Computed values

Cu2Sr2K in P-6m2 was studied in phonons alone in r2SCAN, at 300 K, where its electron MFP at 300 K from r²SCAN equals 25.2 nm.
PtBaGe in P213 was studied in r2SCAN, where its density equals 8.59 g/cm³, its E_coh equals 4.89 eV per atom and its density of states at the Fermi energy equals 0.21 per eV per atom.
Within an independent-particle absorption spectrum (r2SCAN+D4, shifted to HSE06's gap), SbSBr in Pnma (remark: by direct transitions alone, 0.22 eV above the indirect gap) is found to have an E(α = 1 μm⁻¹) of 2.63 eV.
Within r2SCAN+rVV10, Y2C2Se in C2/m is found to have a magnetization M of 0.00 μB/atom.
OsTc2Ta2Zr in P-3m1 was studied in r2SCAN, where its density equals 14.14 g/cm³, its decomposition energy (negative if stable) equals 31 meV per atom, its E_coh equals 7.60 eV per atom and its density of states at the Fermi energy equals 0.21 per eV per atom.
Within r2SCAN, of the electrons alone, at long wavelengths, Mg5Ca7Te4O24 in R3 is found to have a refraction index of 1.851 and a n_max − n_min of 0.006.
Within strained cells' levels (r2SCAN, without spin-orbit coupling), 1T-SnSe2 is found to have an electron deformation potential of 2.0 eV.
Within r2SCAN+rVV10, TaHgS2 in P63/mmc is found to have a magnetization M of 0.00 μB/atom.
Within phonons alone in r2SCAN, at 300 K, AlZn2Lu in Fm-3m is found to have an electron MFP at 300 K from r²SCAN of 12.1 nm.
NaSbTe2 in Cc was studied in G0W0@r2SCAN (with r2SCAN's spin-orbit coupling added), where its theoretical direct bandgap Eg,dir (G0W0 with SOC) equals 1.07 eV and its theoretical direct QP gap minus fundamental QP gap (G_0W_0, SOC included) equals 0.12 eV.
Within r2SCAN, Ag3PS4 in I-42m is found to have a theoretical lowest direct bandgap of 1.72 eV. Experimentally, Ag3PS4 (Pmn21) has an optical gap of 2.43 eV (at room temperature, by diffuse reflectance).
CsBSe2 in P-6 was studied in r2SCAN+rVV10, where its density equals 3.18 g/cm³, its decomposition energy (negative if stable) equals 74 meV per atom and its E_coh equals 3.86 eV per atom.
Within r2SCAN, KMo2S4 in P-1 is found to have a density of 3.99 g/cm³, a decomposition energy (negative if stable) of -34 meV per atom and an E_coh of 4.49 eV per atom.
Within AMSET in r2SCAN, cubic perovskite MgKH3 (temperature: 300, carriers: holes, doping: 19) is found to have an AMSET hole drift mobility at T = 300 K of 291 cm² V⁻¹ s⁻¹, a p-type Seebeck coefficient S (10¹⁹ cm⁻³, 300 K, AMSET) of 360 μV K⁻¹ and a maximum p-type power factor at 300 K from AMSET of 25.0 μW/(cm K²).
Within r2SCAN, Al2Ca3Ge4O14 in P321 is found to have a theoretical lowest direct bandgap of 4.12 eV.
Within r2SCAN+rVV10, Pb8PtCs6 in R-3 is found to have a magnetization M of 0.00 μB/atom.
CrGeTe3 in R-3 was studied in r2SCAN+rVV10, averaged at 300 K, where its average hole effective mass equals 0.63 m_e.
Within r2SCAN, GaMgBa in P4/nmm is found to have a magnetization M of 0.00 μB/atom.
Within r2SCAN, of the electrons alone, at long wavelengths, TiNaKO3 in C2/c is found to have a refraction index of 1.767 and a n_max − n_min of 0.235.
Within PBEsol, PtIrLu2 in Fm-3m is found to have an Allen–Dynes logarithmic average frequency of 7.7 meV and an electron–phonon coupling constant times mean square phonon energy of 25 meV².
Within PBE0, LiGeON in Pca21 is found to have a mean atomic volume of 10.9 Å³ per atom.
MoLiSi in P4/nmm was studied in PBEsol, where its formation energy from the elements equals -0.09 eV per atom.
Within r2SCAN+rVV10, from the optical spectrum, Cu4NaS4 in P-3m1 is found to have a Drude plasma energy ħω_p of 2.89 eV.
Within r2SCAN, PbSrF6 in R-3 is found to have a maximum phonon frequency ω_max at the Gamma point (no NAC) of 520 cm-1, a Raman shift of the strongest line from 120 to 400 cm⁻¹ of 221 cm-1, a Raman efficiency of the most intense line between 120 and 400 cm⁻¹ of 76.2 10⁻⁹ per cm and steradian, a total Raman dS/dΩ (non-LO modes, 120–400 cm⁻¹) of 145.0 10⁻⁹ per cm and steradian and a Raman area ratio A_peak/A_total (strongest peak within 120–400 cm⁻¹ over full spectrum) of 16 %.
Within r2SCAN, NbTaAg2O6 in P21/c is found to have a mean atomic volume of 12.2 Å³ per atom.
Within r2SCAN, AuScSi in P-6m2 is found to have a mean atomic volume of 17.7 Å³ per atom. Experimentally, AuScSi (P-6m2) has a volume of 17.42 Å³/atom (diffraction).
AlNaSi3O8 in Pc was studied in HSE06, where its theoretical lowest direct bandgap equals 6.94 eV.
Within r2SCAN+rVV10, PbGe4Se5 in R3m is found to have a mean atomic volume of 24.0 Å³ per atom.
Within r2SCAN, static, by perturbation theory, WZnMg2N4 in Pmn21 is found to have a static Kurtz–Perry effective NLO coefficient dKP of 4.38 pm/V and a largest zero-frequency second-harmonic coefficient d for co-polarized fields of 4.87 pm/V.
PdBaAs in P63/mmc was studied in phonons alone in PBEsol, at 300 K, where its electron MFP at 300 K equals 4.3 nm.
Within r2SCAN+rVV10, Cd2P3I in C2/c is found to have a lowest zone-center optical phonon frequency of 37 cm-1, an ω_max(Γ) with LO–TO splitting of 465 cm-1 and an average frequency of the IR-active modes of 67 cm-1.
Within r2SCAN, Ba2CaUO6 in P21/c is found to have a density of 6.58 g/cm³, a decomposition energy (negative if stable) of -52 meV per atom and an E_coh of 6.26 eV per atom.